Computed values

With DFT-HSE06, we obtain for a (101) surface slab of BaSr2In3 (about 8 Å thick ({310} on the underlying cubic axes), with Ga for the outermost In) a vacuum work function of 2.87 eV.
With r²SCAN+D3(BJ), we obtain for the (010) surface plane of ZnGePAs (space group Cc) (11.8 Å film) a VBM depth below vacuum of 5.33 eV.
Calculations on niobium-site cadmium (Cd_{Nb}) (site 3 of 3) in BaNb7O9 (space group P4/mmm) (7.14% Cd) with DFT-r2SCAN yield a DOS within ~0.4 eV of EF of 0.276 states/eV per atom.
With DFT-HSE06, we obtain for BaAg2Al (space group P63/mmc) a theoretical band gap of 0.00 eV.
With BEEF-vdW, we obtain for Y3Cu4Zn2 (space group C2/m) a DOS within ~0.2 eV of EF of 0.742 states/eV per atom.
Calculations on the (001) surface plane of scheelite-type scandium vanadate (space group I41/a) (13.2 Å film) with DFT-HSE06 yield a theoretical Eg (direct) of 4.100 eV. Experimentally, bulk ScVO4 (I41/amd) has an optical gap of 3.49 eV (77 K, lowest band of the luminescence excitation spectrum).
Calculations on the (010) surface plane of Ga4NP2As (space group Cm) (3.7 Å film) with DFT-r2SCAN yield a VBM depth below vacuum of 5.89 eV.
With HISS, we obtain for Ni6Au2Sn4BiSb (space group P1) a DOS within ~0.4 eV of EF of 0.308 states/eV per atom and a formation energy referenced to the Cm phases of Ni3AuSn2Sb and Ni3AuSn2Bi of 0.449 meV/atom.
With HSE03, we obtain for sulfur-site vanadium in magnesium sulphate (space group I-4) (1 in 4) a theoretical max. energy gap near EF of 4.266 eV, a theoretical HOMO-LUMO energy gap ΔEHL of 0.701 eV, a net spin magnetic moment per cell of 1 μB and a maximum atom-resolved spin moment of 0.264 μB.
With DFT-PBEsol, we obtain for TiPt2 (space group Immm) a speed of sound (shear waves, polycrystal) of 2.402 km s⁻¹ and a ΘD (elastic) of 325.5 K.
With vdW-DF2, we obtain for a neutral silicon-on-germanium antisite (Si_{Ge}) in GeSi7 (space group Pmn21) (32-atom cell, Si-rich) (remark: doubtful: it includes the strain energy of another functional's geometry) a defect formation energy of 0.17 eV.
With DFT-PBEsol, we obtain for Zr3C2O (space group C2/m) a bulk modulus K of 226 GPa.
Calculations on the (110) surface of ScZrZn2 (space group P4/mmm) (9.2 Å film) with DFT-r2SCAN yield a surface energy σ of 1.54 J/m^2.
Calculations on Y6Rh5Ga (space group C2/m) with DFT-r2SCAN yield a DOS within ~0.4 eV of EF of 0.516 states/eV per atom.
With DFT-r2SCAN, we obtain for GeSiC (space group Cm) a DOS within ~0.4 eV of EF of 0.096 states/eV per atom.
Calculations on a neutral Ta vacancy (site 2 of 2) in Ta2WMoN4 (space group P3m1) (32-atom cell, from the pure elements) with SevenNet-l3i5 (machine-learned potential) yield a defect formation energy of 1.33 eV.